Computed values

Calculations on the neutral Sc vacancy in GaMgSc (P31m, no. 157) (27-atom cell, from the pure elements) with PBEsol yield a ΔE_f of 2.74 eV.

Calculations on a 2D sheet of tantalum triselenide (P21/m, no. 11) (2 layers) with r²SCAN+D3(BJ) yield a WF of 5.17 eV.

With OFR2, we obtain for AlCoMoTi (F-43m, no. 216) a density of states within about 0.4 eV of the Fermi energy of 0.870 states/eV per atom, a DOS spin polarization near E_F of -6.31 % and a maximum local spin moment of 1.559 Bohr magnetons.

Calculations on the (10-10) GaMg2 surface (P-62m, no. 189) (18.7 Å film) with PBEsol yield a density of states within about 0.2 eV of the Fermi energy of 0.401 states/eV per atom.

Experiment gives KNaS (Pnma) a = 7.703, b = 4.604, c = 8.293 Å (cell quoted from ICSD 62658, on the paper's own axes). Calculations on KNaS (Pnma, no. 62) with r2SCAN yield a cell parameter a of 7.784 angstrom, a b of 4.631 angstrom and a c-axis length of 8.298 angstrom.

With r2SCAN, we obtain for Si-site Sn (5-fold site) in BaPdSi3 (I4mm, no. 107) (1 in 15) a cell parameter a of 4.458 angstrom, a c-axis length of 10.28 angstrom, a ⟨d⟩ from the doped site to its 5 NNs of 2.831 angstrom and an atomic volume change ΔΩ/Ω_0 of 2.425 %.

With GAM, we obtain for As substituting for Se (next to 1 Cd and 3 Hg) in Cd2HgSSe2 (P3m1) (1 in 8) (remark: doubtful: the moment doesn't fit the electron count, so bands are partly filled on this k-mesh) a total spin moment m_s of the cell of 0.555 Bohr magnetons and a maximum local spin moment of 0.108 Bohr magnetons.

Calculations on Ta-site Hf (site 2 of 3) in C2TaZr (P3m1, no. 156) (1 in 9) with SG4 (remark: doubtful: it includes the strain energy of another functional's geometry) yield an energy of substitution of -0.74 eV.

With r²SCAN+D3(BJ)-ATM, we obtain for Ir-site Sb in NiAs-type IrSn (8.33% Sb) a density of states within about 0.4 eV of the Fermi energy of 0.454 states/eV per atom.

With PET-OMat-S (machine-learned potential), we obtain for Al2Mo5 (R-3m, no. 166) an elastic stiffness coefficient c44 of 57.41 GPa, a maximum phonon frequency at Γ (simulation cell) of 317.2 cm⁻¹, a Poisson's ratio (Hill) of 0.331, a speed of sound (longitudinal, polycrystalline) of 5.875 km s⁻¹, a transverse acoustic velocity v_T in polycrystalline form of 2.951 km s⁻¹ and a Debye temperature derived from elastic moduli of 394.3 K.

Calculations on Lu4Sc2Zn5Si (Cm) with MACE-MPA-0 (machine-learned potential) yield a bulk modulus of 66 GPa.

Calculations on AgAuCaIn (F-43m, no. 216) with PBEsol yield an elastic stiffness coefficient c44 of 31.39 GPa, a Poisson's ratio (Hill) of 0.367, a speed of sound (longitudinal, polycrystalline) of 3.292 km s⁻¹, a transverse acoustic velocity v_T in polycrystalline form of 1.507 km s⁻¹ and a Debye temperature derived from elastic moduli of 184.4 K.

Calculations on the (11-20) AlCo2Ni surface (R3m, no. 160) (3.8 Å film) with r2SCAN (remark: doubtful) yield a surface energy γ of 2.11 J/m2.

With r2SCAN, we obtain for the (1 1 0) Al2CoTa surface (P4/mmm, no. 123) (12.0 Å film) a magnetization M of 0.18 μB/atom.

With r2SCAN, we obtain for the neutral Ti vacancy (next to 2 In and 10 Ti) in InTi5 (P-62m, no. 189) (36-atom cell) an average outward relaxation of the first-neighbor shell around the defect of 0.018 angstrom and a maximum atomic displacement in the host lattice of 0.166 angstrom.

Calculations on the (10-10) NiPt5 surface (P-62m, no. 189) (16.3 Å film) with PBEsol yield a density of states within about 0.2 eV of the Fermi energy of 1.844 states/eV per atom, a DOS spin polarization near E_F of -13.37 % and a maximum local spin moment of 0.638 Bohr magnetons.

With r2SCAN, we obtain for Zn-site Ni (site 4 of 4) in Ir3Zn7 (P-1, no. 2) (1 in 21) an energy of substitution of -0.01 eV.

With r2SCAN, we obtain for a neutral Sb-on-Ga antisite (site 4 of 7) in Ga7P6Sb (R3m) (42-atom cell, from the pure elements) a ΔE_f of 3.18 eV.

Calculations on Ag3IrY4 (P4/mmm, no. 123) with r²SCAN+rVV10 yield a density of states within about 0.2 eV of the Fermi energy of 0.701 states/eV per atom.

Calculations on the (0 1 0) Ga2PtY2 surface (C2/m, no. 12) (8.5 Å film) with r²SCAN+D3(BJ) (remark: doubtful: the cells may differ in a second way, such as a distortion that only some of them made, so their differences needn't come from the stated change) yield a surface energy γ of 1.74 J/m2.

Calculations on the (1 1 0) Al4MnRu5 surface (P4/mmm, no. 123) (8.4 Å film) with LDA yield a density of states within about 0.2 eV of the Fermi energy of 0.927 states/eV per atom, a DOS spin polarization near E_F of 12.19 % and a maximum local spin moment of 2.830 Bohr magnetons.

With r2SCAN, we obtain for Ba2LaO6Ru (R-3, no. 148) (remark: not the ground state) a cell parameter a of 6.087 angstrom and a c-axis length of 14.67 angstrom.

Calculations on P-site Ge (site 5 of 6) in AsNb3P3Ta (Cm, no. 8) (1 in 12) with HSE06 yield a density of states within about 0.4 eV of the Fermi energy of 0.194 states/eV per atom.

With PBEsol, we obtain for Pt substituting for Ni in Ni3In2Se2 (R-3m) (1 in 12) an energy of substitution of -0.11 eV.